DFT results

When Ca2Ni7P4 (space group Pmn21) is calculated with r2SCAN meta-GGA, the electronic density of states at the Fermi level N(EF) is 0.55 per eV per atom.
We ran r2SCAN meta-GGA on Ag2Au5Ba5 (space group C2/m) and found that its electronic density of states at the Fermi level N(EF) is 0.47 per eV per atom.
We ran r2SCAN meta-GGA on Al2Ga2Rh3 (space group R-3m) and found that its cell volume per atom is 14.7 A^3/atom.
We ran r²SCAN shifted to the HSE06 gap on F2H3K3O8S2 (space group C2) and found that its zero-frequency electronic refractive index is 1.49, its ε_inf is 2.21, its real part of the complex refractive index at 589 nm is 1.49, its double refraction at long wavelengths is 0.017, its birefringence value (Δn) at λ = 589 nm is 0.017 and its νd is 91.
When LaSe2Y (space group R-3m) is calculated with r²SCAN+rVV10, the electronic density of states at the Fermi level N(EF) is 0.52 per eV per atom.
When AlGaMgSeTe3 (space group P1) is calculated with r²SCAN+rVV10, the Te 5p orbital occupancy per atom is 4.5, the Te 5p-band center vs. VBM (occupied states) is -1.85 eV, the Se 4p orbital occupancy per atom is 4.7 and the Se 4p-band center vs. VBM (occupied states) is -2.48 eV.
When La5NO2S4 (space group C2/m) is calculated with r2SCAN meta-GGA, the C46 is 1.6 GPa.
We ran r²SCAN+rVV10 on RbTe6Tl3U2 (space group C2/m) and found that its enthalpy of formation is -0.78 eV/atom.
When Cl9K3Mg2Pu (space group P-3m1) is calculated with r²SCAN+U, the average Bader volume of K is 23.7 Å³, the average Bader volume of Mg is 5.5 Å³, the average Bader volume of Pu is 23.8 Å³ and the average Bader volume of Cl is 33.9 Å³.
In the lab, Cr2Se3 (R-3) shows a volume of 19.49 Å³/atom (diffraction). When chromium sesquiselenide (space group P-1) is calculated with r2SCAN meta-GGA, the cell volume per atom is 20.4 A^3/atom.
We ran r2SCAN meta-GGA on CuGeHf (space group I4/mmm) and found that its D(EF) with spin-orbit interaction is 0.24 per eV per atom.
We ran r²SCAN shifted to the HSE06 gap on Li2AcNpF8 (space group I-4) and found that its zero-frequency electronic refractive index is 1.52, its ε_inf is 2.32, its real part of the complex refractive index at 589 nm is 1.53, its double refraction at long wavelengths is 0.024, its birefringence value (Δn) at λ = 589 nm is 0.026 and its νd is 76.